1. sodium neodymium selenide (NaNdSe2) [R-3m, No. 166]: HSE06 electronic dielectric constant 5.46, refr. index 2.34, birefringence 0.273, below-gap reflectance 0.160, clamped-ion polarisability 15.3 Å³ per formula unit
2. intermetallic MgZrIrAl [F-43m, No. 216]: r2SCAN electronic dielectric constant 17.5, ionic permittivity 18.1, refr. index 4.18, birefringence 0.000, below-gap reflectance 0.377, clamped-ion polarisability 13.4 Å³ per formula unit
3. 2H-WS2 [P63/mmc, No. 194]: HSE06 electronic dielectric constant 10.2, refr. index 3.20, birefringence 1.305, below-gap reflectance 0.274, clamped-ion polarisability 9.80 Å³ per formula unit; vs experiment: refractive index 3.75 (at 1550 nm, in the basal plane, spectroscopic ellipsometry), size of the birefringence 1.31 (roughly, optically negative, for light of 1,550 nm, by spectroscopic ellipsometry, on exfoliated multilayer flakes); WS2 (3R, R3m): electronic permittivity 19 (in the basal plane, 298 K, derived from reflectance at 0.83 um)
4. rubidium potassium indium fluoride (Rb2KInF6) [Fm-3m, No. 225]: HSE06 electronic dielectric constant 1.97, refr. index 1.40, birefringence 0.000, below-gap reflectance 0.028, clamped-ion polarisability 11.1 Å³ per formula unit
5. ScCrB2O6 [R-3, No. 148]: HSE06 electronic dielectric constant 3.70, refr. index 1.92, birefringence 0.093, below-gap reflectance 0.100, clamped-ion polarisability 10.6 Å³ per formula unit
6. Ca5(BO3)3F [Cm]: r2SCAN electronic dielectric constant 2.79, ionic permittivity 7.63, refr. index 1.67, birefringence 0.052, below-gap reflectance 0.063, clamped-ion polarisability 20.2 Å³ per formula unit; vs experiment: size of the birefringence 0.053 (single crystal, at 589 nm)
7. β-V2Mn2O7 [C2/m, No. 12]: PBEsol+U electronic dielectric constant 5.95, refr. index 2.44, birefringence 0.127, below-gap reflectance 0.175, clamped-ion polarisability 20.8 Å³ per formula unit, highest polar longitudinal optical phonon frequency 954 cm-1
8. CsReH5P3O12 [P-1, No. 2]: HSE06 electronic dielectric constant 2.50, refr. index 1.58, birefringence 0.038, below-gap reflectance 0.051, clamped-ion polarisability 22.3 Å³ per formula unit
9. strontium aluminum oxide (SrAl4O7) [Pmn21, No. 31]: HSE06 electronic dielectric constant 2.60, refr. index 1.61, birefringence 0.009, below-gap reflectance 0.055, clamped-ion polarisability 13.3 Å³ per formula unit; vs experiment: SrAl4O7 (C2/c): refractive index 1.64 (at 589 nm, greatest principal value)
10. Bi2Ca2O2Se3 [C2/m, No. 12]: HSE06 electronic dielectric constant 9.16, refr. index 3.03, birefringence 1.133, below-gap reflectance 0.253, clamped-ion polarisability 36.3 Å³ per formula unit
11. CuAgSO4 [I-4, No. 82]: HSE06 electronic dielectric constant 3.11, refr. index 1.76, birefringence 0.035, below-gap reflectance 0.076, clamped-ion polarisability 9.20 Å³ per formula unit
12. pyrite-type PtO2: HSE06 electronic dielectric constant 8.92, refr. index 2.99, birefringence 0.000, below-gap reflectance 0.248, clamped-ion polarisability 5.15 Å³ per formula unit
13. TiYSi2O7 [C2, No. 5]: HSE06 electronic dielectric constant 3.21, refr. index 1.79, birefringence 0.053, below-gap reflectance 0.080, clamped-ion polarisability 13.2 Å³ per formula unit
14. SnC2O4 [C2/c, No. 15]: r²SCAN and r²SCAN+rVV10 electronic dielectric constant 3.38, ionic permittivity 6.33, refr. index 1.84, birefringence 0.159, below-gap reflectance 0.087, clamped-ion polarisability 9.85 Å³ per formula unit
15. CaFe2Sb2P6O24 [R-3, No. 148]: HSE06 electronic dielectric constant 2.92, refr. index 1.71, birefringence 0.013, below-gap reflectance 0.068, clamped-ion polarisability 41.3 Å³ per formula unit
16. hexagonal BiK3 [P63/mmc, No. 194]: r²SCAN and r²SCAN+rVV10 electronic dielectric constant 7.21, ionic permittivity 4.63, refr. index 2.69, birefringence 0.169, below-gap reflectance 0.209, clamped-ion polarisability 28.4 Å³ per formula unit